Crystal & Space group & Case & lab value & Method & Remark & Result \\
\hline
tetragonal NbGe2 & I4/mmm & - & - & rev-vdW-DF2 & - & N(E) within ~0.2 eV of EF 0.320 states/eV per atom; average Fermi velocity 6.773 10⁵ m/s \\
tetragonal NiCo2FeN & P4/mmm & - & - & PBEsol+SOC & - & computed bandgap 0.00 eV \\
Cu2Al3 & I4/mmm & - & - & PET-OMat-S (machine-learned potential) & - & lowest optical phonon frequency at Γ (imaginary shown as negative) 69.61 cm^-1 \\
rhombohedral VTa3Nb2 & R-3m & - & - & r2SCAN & - & theoretical density 12.07 g cm⁻³; average nearest-neighbor distance 2.758 Å; a-axis lattice constant 5.448 Å; lattice constant c 12.52 Å; mean bond length at the V site for 6-fold coordination 2.613 Å; mean bond length at the Ta site for 6-fold coordination 2.687 Å \\
cubic Bi4PtPd3La4 & P-43m & - & - & PBEsol & - & volume per atom 26.8 A^3/atom \\
rhombohedral ordered MgIn1.5Ga0.5O4 & R-3m & - & - & r²SCAN+D4 & - & electron band mass 0.28 m0 \\
tetragonal AuCs5O2Te & P4/mmm & - & - & PBEsol & doubtful & one-third of the trace of the high-frequency dielectric tensor 3.829; directionally averaged long-wavelength refractive index 1.957 \\
NaAlO2 & I-42d & on the lattice of NaGaO2 & - & PBEsol & - & εs 9.0 \\
monoclinic ZrCaP2O8 & C2/m & in the unit cell of SrZrP2O8 & - & r2SCAN & - & lowest optical phonon frequency at Γ (imaginary shown as negative) 46.24 cm^-1; one-third of the trace of the high-frequency dielectric tensor 2.902; directionally averaged long-wavelength refractive index 1.704 \\
tetragonal ScBa2O3F & P4/nmm & -1.6% uniaxial deformation along [001] & - & r²SCAN+SOC & - & volume per atom 16.6 A^3/atom \\
Sn2Bi2Te5 & P-3m1 & - & - & LDA & - & volume per atom 32.0 A^3/atom \\
rhombohedral ordered In0.4Ga0.4Al0.2N & R3m & - & - & r²SCAN+rVV10 & - & hole eff. mass (directional harmonic avg.) 0.374 m0 \\
ScAgSe2 & R3m & +1.5% uniaxial strain along [0001] & - & r2SCAN & - & mean transverse strain ε_trans -0.525 % \\
monoclinic TlHg2CuTe4 & Cm & - & - & MACE-MPA-0 (machine-learned potential) & - & Voigt–Reuss–Hill shear modulus 12.64 GPa; E_VRH 33.82 GPa; Poisson's ratio (Voigt–Reuss–Hill average) 0.338; aggregate compressional wave velocity VP 2.702 km/s; vt (polycrystal) 1.337 km/s; Debye temperature (elastic) 137.1 K \\
trigonal AlAgS2 & P3m1 & - & - & PET-MAD-S 1.6 (machine-learned potential) & - & heat of formation -0.86 eV/atom \\
trigonal ZnAs2 & P-3m1 & - & - & r²SCAN+rVV10 & doubtful & N(E) within ~0.4 eV of EF 0.381 states/eV per atom \\
rhombohedral AlHgSbTe & R3m & - & - & PBEsol on HSE06 bands + spin-orbit coupling & - & spherically averaged electron mobility μn (300 K) 3238 cm²/(V s); ab-plane electron mobility μe at T = 300 K 2896 cm²/(V s); μe,∥c (300 K) 3922 cm²/(V s); directionally averaged hole mobility at 300 K 349.0 cm²/(V s); basal-plane hole mobility at 300 K 433.6 cm²/(V s); mobility of holes in the c direction at 300 K 179.8 cm²/(V s) \\
monoclinic Ag2Ba2S2Se & C2/m & +1.5% isotropic strain within the (001) plane & - & DSH & - & computed direct gap Eg,dir 2.579 eV \\
tetragonal Al7AuCa2 & P4mm & - & - & r²SCAN+SOC & - & volume per atom 20.4 A^3/atom \\
monoclinic Al2B2AsP3 & Pm & - & - & r2SCAN & - & volume per atom 16.3 A^3/atom \\
monoclinic PbAgBr3 & Pm & +1.2% isotropic strain within the (001) plane & - & r2SCAN & - & volume per atom 37.2 A^3/atom \\
WC-type ZrSe & - & - & - & r²SCAN+SOC & - & volume per atom 20.1 A^3/atom \\
cubic ordered Ga0.25Al0.75N & P-43m & +1.5% biaxial strain parallel to (001), zero out-of-plane strain & - & PET-MAD-S 1.6 (machine-learned potential) & - & strain energy Es 6.502 meV per atom; ⟨σ∥⟩ (tension positive) 6.293 GPa \\
rhombohedral AlSc2Y2N5 & R3m & +1% uniaxial deformation along [1-100] & - & HSE06 & without LO-TO splitting & ω_max(Γ) 683 cm^-1 \\
cubic MoV2Nb & F-43m & - & - & LDA & - & volume per atom 14.4 A^3/atom \\
trigonal BeS & P-3m1 & - & - & HSE06+D3(BJ) & - & computed direct gap Eg,dir 5.781 eV \\
ZnAlSiN3 & P21 & - & - & MS-B86bl & - & heat of formation -0.89 eV/atom \\
tetragonal W3Nb & P42/mmc & - & - & vdW-DF3-opt2 & - & N(E) within ~0.2 eV of EF 0.671 states/eV per atom \\
orthorhombic PtRhLaCa & Amm2 & - & - & MACE-MPA-0 (machine-learned potential) & - & K0 71 GPa \\
tetragonal AlIr2Sr2Si & P4mm & - & - & r2SCAN & - & volume per atom 23.7 A^3/atom \\
rhombohedral ordered Cd0.5Zn0.5S & R3m & -1.6% uniaxial deformation along [0001] & - & PBEsol on HSE06 bands + spin-orbit coupling & - & spherically averaged electron mobility μn (300 K) 404.3 cm²/(V s); μn (∥ stress, 300 K) 412.6 cm²/(V s); mean electron mobility transverse to the applied stress at 300 K 400.1 cm²/(V s); directionally averaged hole mobility at 300 K 33.40 cm²/(V s); hole mobility along the stress direction at 300 K 19.89 cm²/(V s); average μh normal to the stress axis at 300 K 40.16 cm²/(V s) \\
cubic Al2PdLi & Fm-3m & - & volume 13.81 Å³/atom (diffraction) & PET-OMat-S (machine-learned potential) & - & volume per atom 14.2 A^3/atom \\